rhombohedral MgMnC2O6 (#148), neutral vacancy on the C sublattice, 40-atom cell; mBEEF; total spin magnetic moment of the cell: 16 Bohr magnetons; highest spin magnetic moment among all atomic sites: 4.496 Bohr magnetons
Ba2Au3 (R-3m); LDA; mean density of states in a window of roughly ±0.2 eV centred on E_F: 0.527 states/eV per atom
Ge4Te3SSe4 (P1); PBEsol+D3(BJ) (remark: doubtful: it includes the strain energy of another functional's geometry); heat of formation: -0.09 eV atom⁻¹
orthorhombic CsAlH2(100) (#63), 14.8 Å film; LDA; ionization potential (IP): 2.49 eV
orthorhombic HfZr3 (#25), neutral Zr-on-Hf antisite defect, 32-atom cell, Hf-rich; r²SCAN; formation energy: -0.01 eV
monoclinic Rb2Ag2GeS4 (#15), Ca-on-Ag substitution (site 1 of 2), 1 in 8; PBEsol; substitution energy E_sub: -2.05 eV
orthorhombic Ag2GeTe3(110) (#36), 13.2 Å film; r²SCAN; E_vac − E_CBM: 4.50 eV
monoclinic K4AuCuAs2 (#12); PBEsol; volume per atom: 27.8 Å³ per atom
VTiTaC3 (P3m1), neutral Ti vacancy, 24-atom cell, from the pure elements; r²SCAN+rVV10; formation energy: 6.99 eV
monoclinic BaCoSO (#11); r²SCAN; highest spin magnetic moment among all atomic sites: 2.271 Bohr magnetons [observed: BaCoSO (Cmcm): ordered moment = 2.75 μB (for Co, at 3.5 K, by neutron diffraction, on a powder)]
rhombohedral Al9NiPt5 (#146); HSE06; mean density of states in a window of roughly ±0.4 eV centred on E_F: 0.171 states/eV per atom; mixing energy relative to Al3Ni2 and Al3Pt2 in the P-3m1 structure: 8.915 meV per atom
η-Mn3N2(110), 7.9 Å film; HSE06 (remark: not the ground state); mean density of states in a window of roughly ±0.2 eV centred on E_F: 0.262 states/eV per atom; spin polarisation in the vicinity of the Fermi level: 12.64 %; highest spin magnetic moment among all atomic sites: 4.050 Bohr magnetons
hexagonal Zr5Ge3N (#193); PET-MAD-S 1.6 (machine-learned potential); Hill shear modulus: 71.35 GPa; VRH-averaged elastic modulus E: 178.4 GPa; elastic tensor component C11: 241.1 GPa; elastic tensor component C12: 74.73 GPa; elastic tensor component C13: 73.63 GPa; elastic tensor component C33: 163.4 GPa
monoclinic Sc2GaAlN4 (#8); HSE06; calculated largest E_g near the Fermi energy: 3.384 eV; calculated highest occupied to lowest unoccupied eigenvalue gap: 3.384 eV
monoclinic Ge6Si5C3 (#8), B-on-C substitution (next to 4 Ge), 1 in 6; r²SCAN; mean density of states in a window of roughly ±0.4 eV centred on E_F: 0.092 states/eV per atom
orthorhombic Sc4IrAl3 (#47), neutral vacancy on the Al sublattice (next to 6 Al and 8 Sc), 32-atom cell; r²SCAN; mean density of states in a window of roughly ±0.4 eV centred on E_F: 0.445 states/eV per atom